Computed values

We ran SevenNet-0 (machine-learned potential) on diindium selenide (Pn-3m, cubic) and found that its atomic volume is 58 A^3/atom.
When Ag2 Al1 B1 C2 (P-6m2, hexagonal) (under 2 GPa pressure) is calculated with PET-OMat-S (machine-learned potential), the atomic volume is 12 A^3/atom.
We ran GFN1-xTB (tight binding) on ZrWS4 (P2/m) (at 1 GPa) (remark: doubtful: it relaxed to a cell whose proportions differ from the given one's by over 8%) and found that its atomic volume is 19 A^3/atom.
When ordered LiTa0.5Nb0.5O3 (R3, rhombohedral) (+2.4% isotropic strain within the (0001) plane) is calculated with PET-OMAD-S (machine-learned potential), the atomic volume is 11 A^3/atom.
When TiO2 (I41/amd) at ambient pressure is measured, the volume is 11.36 Å³/atom (diffraction). We ran GFN1-xTB (tight binding) on anatase titanium(IV) oxide (under 10 GPa pressure) and found that its atomic volume is 9 A^3/atom.
When Mo1 Si6 W2 (C222, orthorhombic) (+0.5% isotropic strain within the (001) plane) is calculated with rev-vdW-DF2, the atomic volume is 14 A^3/atom.
Measurements on unstrained CuInO2 (R-3m) find a volume of 13.60 Å³/atom (diffraction). We ran PBE on delafossite copper indium oxide (+0.75% isotropic strain within the (11-20) plane) and found that its atomic volume is 14 A^3/atom.
When ordered Hf0.5Ti0.5O2 (I-4m2, tetragonal) (+1% uniaxial deformation along [001]) is calculated with PBEsol, the atomic volume is 13 A^3/atom.
In experiments on SiC (P63mc), the volume is 10.34 Å³/atom (diffraction). When 2H-carborundum is calculated with PW91, the atomic volume is 11 A^3/atom.
When S1 Te5 Zn6 (Cm, monoclinic) is calculated with Stillinger-Weber (force field), the atomic volume is 27 A^3/atom.
Measurements on GeO2 (P42/mnm) at ambient pressure find a volume of 9.23 Å³/atom (diffraction). When germanium(IV) oxide (P4_12_12, tetragonal) (under 4 GPa pressure) is calculated with PBE, the atomic volume is 13 A^3/atom.
When Ag1 As2 Ga1 Zn1 (P2/m, monoclinic) is calculated with LDA, the atomic volume is 19 A^3/atom.
In experiments on unstrained CuS2 (Pa-3), the volume is 16.17 Å³/atom (diffraction). We ran PET-OMat-S (machine-learned potential) on pyrite copper disulphide (-1% uniaxial deformation along [111]) and found that its atomic volume is 16 A^3/atom.
We ran PET-OMAD-S (machine-learned potential) on BaCuSnO4 (I4mm) (at 10 GPa) and found that its atomic volume is 13 A^3/atom.
When Sr2ZrNbO6 (P4/mmm) (started as P4/mmm) is calculated with MACE-MPA-0 (machine-learned potential), the atomic volume is 14 A^3/atom.
Experiment gives Fe1 Ni3 (Pm-3m) a volume of 11.14 Å³/atom (diffraction). When Fe1 Ni3 (Pmmm, orthorhombic) is calculated with EAM (force field), the atomic volume is 11 A^3/atom.
We ran r²SCAN on ordered YSc2.5In0.5N4 (Cmmm, orthorhombic) and found that its atomic volume is 12 A^3/atom.
We ran PET-OMat-S (machine-learned potential) on Co5 Fe4 Pt1 (Cmmm, orthorhombic) (+1% uniaxial deformation along [001]) and found that its atomic volume is 12 A^3/atom.
In the lab, unstrained NaNO3 (R-3c) shows a volume of 12.48 Å³/atom (293 K, diffraction). We ran PET-OMAD-S (machine-learned potential) on soda niter (NaNO3) (-1.5% isotropic strain within the (11-20) plane) and found that its atomic volume is 12 A^3/atom.
When Cd1 Mg2 O6 Zn3 (R3, rhombohedral) (-1.2% uniaxial deformation along [0001]) is calculated with PET-OMat-S (machine-learned potential), the atomic volume is 13 A^3/atom.
When ordered Hf0.5Ti0.5WO4 (P2/m, monoclinic) (+1.2% isotropic strain within the (001) plane) is calculated with PBEsol, the atomic volume is 11 A^3/atom.
We ran PBEsol+D3(BJ) on Al1 Ga1 N1 P1 (R3m, rhombohedral) (under 2.5 GPa pressure) and found that its atomic volume is 15 A^3/atom.
We ran optB88-vdW on GeBiSbSe4 (I-4m2) and found that its atomic volume is 28 A^3/atom.
When unstrained PbTe (Fm-3m) is measured, the volume is 33.90 Å³/atom (diffraction). We ran PW91 on rock-salt PbTe (Fm-3m) (+1.5% uniaxial strain along [001]) and found that its atomic volume is 36 A^3/atom.